We ran PBE on Ba₃SrNb₂O₉ in #164 and found that its computed bandgap energy is 2.96 eV.
When Ga₇P₄Sb₃ in #8 (Cm configuration, 33% heteroatomic pairs) is calculated with PBE, the configurational energy relative to the ordered Cm structure containing 52% unlike pairs is 0.959 meV atom⁻¹.
We ran HSE06@PBE on Sb₄S₃Se₃ in #26 (+1.2% uniaxial strain parallel to [001]) (remark: doubtful: the step to a band edge, which was taken from another method's bands, may not hold here) and found that its computed bandgap energy is 1.33 eV. Measurements on Sb4S3Se3 (alloy, Pnma) find a band gap of 1.33 eV (nanostructure, optical absorption).
We ran HSE06 on Sc₂AlN₃ in #71 and found that its computed bandgap energy is 1.59 eV.
When Mo₆PtSi in #200 is calculated with PET-OMAD-S (machine-learned potential), the formation energy is -0.28 eV atom⁻¹.
We ran GW (G₀W₀@PBEsol) on 2H-CuGaO2 in P63/mmc and found that its computed bandgap energy is 2.15 eV. In the lab, CuGaO2 (delafossite) shows an optical gap of 3.6 eV (direct absorption edge).
We ran PBEsol on Fe3Si in Fm-3m and found that its near-Fermi-level density of states (DOS, window half-width ≈ 0.2 eV) is 0.834 states/eV per atom, its mean carrier speed at the Fermi energy is 2.213 10⁵ m/s, its electron spin polarization in an energy window around E_F is 4.72 % and its largest atomic spin magnetic moment is 2.462 Bohr magnetons. Experiment gives it an ordered moment of 2.15 μB (Cu2MnAl type, for Fe, Fe II site).
We ran PBE on TaWN₂ in #156 (biaxial ε_∥ = +4.5%, (0001) plane) and found that its average volume per atom is 13.2 Å3/atom.
We ran CHGNet 0.3.0 (machine-learned potential) on copper (Cu) in #225 and found that its Hill-averaged shear modulus G_H is 31.10 GPa, its Young's modulus (Voigt–Reuss–Hill average) is 87.97 GPa, its elastic stiffness constant C11 is 188.8 GPa, its elastic stiffness constant C12 is 161.9 GPa, its elastic stiffness constant C44 is 53.94 GPa and its ν_VRH is 0.414. As measured, it has a shear modulus of 48 GPa (bulk), a Young's modulus of 124 GPa (bulk), a C11 of 168.4 GPa (fcc), a C12 of 121.4 GPa (cubic, single crystal, 298 K), a C44 of 75.5 GPa (fcc, single crystal, 298 K, adiabatic) and a Poisson's ratio of 0.343 (A1 (fcc)).
We ran PBEsol on VAlO₃ in #155 (biaxial ε_∥ = +1%, (0001) plane) and found that its net spin moment is 0.40 μB per atom.
We ran r2SCAN+rVV10 on CaAl2HfO6 in P4/mmm and found that its formation energy is -3.26 eV atom⁻¹.
We ran PBEsol on MnIrB₂P₂ in #1 (pressure: 2 GPa) (remark: doubtful: the cells may differ in a second way, such as a distortion that only some of them made, so their differences needn't come from the stated change) and found that its maximum first-shell Ir–neighbour separation r_max is 2.148 angstrom and its relative change in volume ΔV/V_0 is -1.409 %.
When mercury oxide (HgO) in #154 (biaxial ε_∥ = +1.5%, (0001) plane) is calculated with MACE-MPA-0+D3(BJ) (machine-learned potential) (remark: without LO-TO splitting), the highest phonon wavenumber at q = 0 (without LO–TO splitting) is 555 cm^-1.
We ran LDA on La₂RuAlO₆ in #87 (biaxial ε_∥ = +0.5%, (001) plane) and found that its near-Fermi-level density of states (DOS, window half-width ≈ 0.2 eV) is 0.466 states/eV per atom, its electron spin polarization in an energy window around E_F is -67.64 % and its largest atomic spin magnetic moment is 0.682 Bohr magnetons.
We ran PBEsol on NbWCr₂N₂ in #129 (biaxial ε_∥ = +0.75%, (100) plane) and found that its average volume per atom is 10.8 Å3/atom.
We ran PET-OMat-S (machine-learned potential) on PtNi₃SiGe₃ in #6 and found that its formation energy is -0.37 eV atom⁻¹.
We ran PBEsol on ScInO₃ in #161 (pressure: 6 GPa) and found that its average electron effective mass is 0.40 m₀.
When SnSi₅C₄Ge₂ in #156 is calculated with PBEsol, the formation energy is 0.36 eV atom⁻¹.
When lanthanum niobate (LaNbO₄) in #13 (in the YNbO₄ lattice) is calculated with HSE06@PBE, the computed bandgap energy is 5.47 eV. As measured, LaNbO4 (C2/c) has an optical gap of 4.35 eV (from a fit that allows for excitons, at an unstated temperature, by diffuse reflectance, on a powder).
When lead titanium oxide (PbTiO₃) in #160 (+2% axial strain along [0001] at fixed cross-section) is calculated with PBE, the computed minimum direct band gap is 2.696 eV.
We ran r2SCAN on YSc₅N₆ in #47 (biaxial ε_∥ = -2%, (001) plane) and found that its average volume per atom is 11.7 Å3/atom.
We ran HSE06@PBE on CdZnTe2 in P63mc and found that its computed bandgap energy is 1.38 eV.
We ran r2SCAN+rVV10 on germanium monotelluride (GeTe) in #186 and found that its average volume per atom is 33.5 Å3/atom. As measured, GeTe (Fm-3m) has a volume of 26.81 Å³/atom (diffraction).
When CaPbHf₂O₆ in #25 is calculated with PBEsol, the average volume per atom is 14.0 Å3/atom.
When chalcopyrite ZnGeAs2 in I-42d (+1.5% biaxial strain in the (001) plane) is calculated with r2SCAN, the unit-cell edge length a is 5.759 angstrom, the unit cell dimension c is 11.05 angstrom, the D_calc is 5.217 g cm⁻³, the mean nearest-neighbour (NN) spacing is 2.457 angstrom, the minimum first-shell distance around Ge is 2.453 angstrom and the maximum first-shell Ge–neighbour separation r_max is 2.453 angstrom. In experiments on unstrained ZnGeAs2 (I-42d), a = 5.671, c = 11.153 Å (experimental value quoted from earlier work). In experiments on unstrained ZnGeAs2 (chalcopyrite, I-42d), the density is 5.32 g/cm³.
We ran PBE on Ta₃CN₂ in #38 and found that its near-Fermi-level density of states (DOS, window half-width ≈ 0.4 eV) is 0.227 states/eV per atom.
When RbLi₄La in #191 (-2% uniaxial strain parallel to [0001]) is calculated with PBEsol, the near-Fermi-level density of states (DOS, window half-width ≈ 0.2 eV) is 0.880 states/eV per atom, the ΔE vs. the undeformed cell is 0.734 meV atom⁻¹ and the axial stress under uniaxial loading (tensile positive) is -0.246 GPa.
When half-Heusler MnPdSb (ferromagnetic) is calculated with SCAN (remark: doubtful: it includes the strain energy of another functional's geometry), the formation energy is -0.52 eV atom⁻¹.
When YAuS₃ in #15 is calculated with PBE (remark: doubtful: the gap is so narrow that the bands may be crossed or inverted), the computed bandgap energy is 0.07 eV.
We ran r2SCAN on SrTiO3 in P4mm and found that its average volume per atom is 12.0 Å3/atom. Experimentally, SrTiO3 (Pm-3m) has a volume of 11.91 Å³/atom (diffraction).
When lithium metathiogermanate (Li₂GeS₃) in #9 is calculated with PBEsol (remark: doubtful), the hole conductivity effective mass (directional harmonic mean) is 0.769 m₀.
When Bi4Te2Se in R-3m (+1.6% uniaxial strain along [1-100]) is calculated with PBE+D3 (remark: doubtful: the gap is so narrow that the bands may be crossed or inverted), the computed bandgap energy is 0.06 eV.